With GGA-PBEsol, we obtain for the (100) surface of orthorhombic CsCNO (space group Pnma, No. 62) (d_slab = 11.7 Å) an E_surf of 0.1 J m⁻².
With GGA-PBEsol, we obtain for the (001) surface of Pt2Mo-type VNi2 (space group Immm) (7.5 Å film) an E_surf of 3.1 J m⁻².
Calculations on a neutral C vacancy (VC) (next to 5 Hf and 1 Ta) in tetragonal Hf4TaC5 (space group I4/m, No. 87) (30-site supercell) with r²SCAN yield a mean outward NN displacement Δr around the defect of 0.087 Å and a maximum displacement of a host atom from its unrelaxed position of 0.126 Å.
With WC, we obtain for the (10-10) surface of hexagonal GaN (d_slab = 8.3 Å) an E_vac − E_CBM of 4.4 eV. When it is measured, the electron affinity is 4.06 eV ((10-10) face, scanning tunnelling spectroscopy in vacuum).
Calculations on KTiZrSnO6 (space group Cm) with GGA-PBEsol yield a volume per atom of 20 Å3/atom.
With GGA-PBE, we obtain for a Bi substitutional on Sn (BiSn) (next to 4 Sn) in rhombohedral SiSn (space group R3m, No. 160) (1-in-16 replacement) a near-Fermi-level density of states (DOS, window half-width ≈ 0.4 eV) of 0.183 states/eV per atom.
With LAK, we obtain for monoclinic TaAsP (space group Cm, No. 8) a calculated energy band gap of 0.0 eV.
With r²SCAN, we obtain for the (11-20) surface of rhombohedral Hg4ZnSeTe4 (space group R3m, No. 160) (d_slab = 9.0 Å) (remark: doubtful: it includes the strain energy of another functional's geometry) an E_surf of 0.1 J m⁻².
Calculations on tetragonal CaPd2As2 (space group I4/mmm, No. 139) with r2SCAN+rVV10 yield a near-Fermi-level density of states (DOS, window half-width ≈ 0.2 eV) of 0.364 states/eV per atom.
Calculations on a Cd substitutional on In (CdIn) in tetragonal ScInN2 (space group P4/mmm, No. 123) (1-in-8 replacement) with PET-OMat-S (machine-learned potential) yield a ΔE_sub of 1.3 eV.
Calculations on a neutral O vacancy (VO) (next to 2 Hf and 1 Sn) in orthorhombic HfSnO4 (space group Cmmm, No. 65) (biaxially strained by +3% in the (001) plane (tetragonal {001}), cell of 24 atoms, relative to the elemental phases) with GGA-PBEsol yield an E_form of 4.9 eV.
Calculations on a N substitutional on O (NO) in spinel ZnGa2O4 (space group Fd-3m, No. 227) (doped with 6.25% nitrogen) with DFT-LDA yield a total spin magnetic moment of the cell of 1 Bohr magnetons and a largest local magnetic moment (spin contribution) of 0.211 Bohr magnetons.
Calculations on a neutral Ag-on-W antisite (AgW) (site 2 of 2) in monoclinic W3Ag (space group P2/m, No. 10) (Ag-rich environment, 24 atoms per supercell) with TPSS (remark: doubtful: it includes the strain energy of another functional's geometry) yield an E_form of 1.6 eV.
Calculations on monoclinic MgZnSi2O6 (space group Cm, No. 8) with rigid-ion Morse (force field) yield a bulk elastic modulus of 144 GPa.
Calculations on a Bi substitutional on Te (BiTe) (site 1 of 2) in trigonal Mg3STe2 (space group P3m1, No. 156) (1-in-8 replacement) with r²SCAN (remark: doubtful: the moment doesn't fit the electron count, so bands are partly filled on this k-mesh) yield a total spin magnetic moment of the cell of 0.778 Bohr magnetons and a largest local magnetic moment (spin contribution) of 0.262 Bohr magnetons.
With PBE0@PBE, we obtain for the (100) surface of θ-Al2O3 (d_slab = 5.8 Å) a calculated energy band gap of 6.7 eV. When bulk Al2O3 (θ, C2/m) is measured, the band gap is 7.4 eV.